First-principles data

VO2 (I4/mmm, #139), (100) plane strained biaxially by -1% by MACE-MPA-0 (machine-learned potential) -> mean atomic volume 24.4 A^3/atom; vs measured: unstrained VO2 (P21/c): volume = 9.84 Å³/atom (diffraction)
NaGaO2 (P3m1, #156) by r2SCAN+D4 -> mean atomic volume 13.0 A^3/atom; vs measured: NaGaO2 (Pna21): volume = 13.12 Å³/atom (diffraction)